Computed values

GeSn5N8 in Pm by PBE → B0 83 GPa
TiAg in P4/nmm by r2SCAN+rVV10 → density of electronic states g(E) within roughly 0.2 eV on either side of the Fermi level 0.541 states/eV per atom, average Fermi velocity 4.210 10⁵ m/s
Sc4InN5 in C2/m by r2SCANh → calculated energy gap 1.74 eV
RuCoNiGe6 in P3m1 by SevenNet-l3i5 (machine-learned potential) → elastic stiffness coefficient c44 8.52 GPa
CsW2CrO7 in P21 by PBE+U → cell length a 5.328 Å, unit-cell edge length b 5.551 Å, lattice parameter c 11.07 Å, cell angle beta (conventional cell) 90.00 °
lutetium orthotantalate in P-4m2 by r2SCAN → hole effective mass (harmonic mean over directions) 1.299 m0
PIN in Amm2 by revPBE → hole effective mass (harmonic mean over directions) 0.805 m0
bismuth iron oxide in R3m by PBEsol → ΔEf -1.24 eV atom⁻¹
Cd2SeS in P-4m2 by SevenNet-0 (machine-learned potential) → atomic volume 28.1 A^3/atom
tetragonal lead(II) titanate, external pressure of 4 GPa by MACE-MPA-0+D3(BJ) (machine-learned potential) → atomic volume 12.3 A^3/atom [experiment: PbTiO3 (P4mm) at ambient pressure: volume 12.67 Å³/atom (158 K, diffraction)]
Ba2RuTaO6 in P4/mmm, +2% isotropic strain within the (001) plane by PBEsol → magnetic moment per atom 0.12 μB/atom
TaTiWMo in Pmmn, +3% strain along the [100] axis, no transverse cell relaxation by PBE → density of electronic states g(E) within roughly 0.2 eV on either side of the Fermi level 1.032 states/eV per atom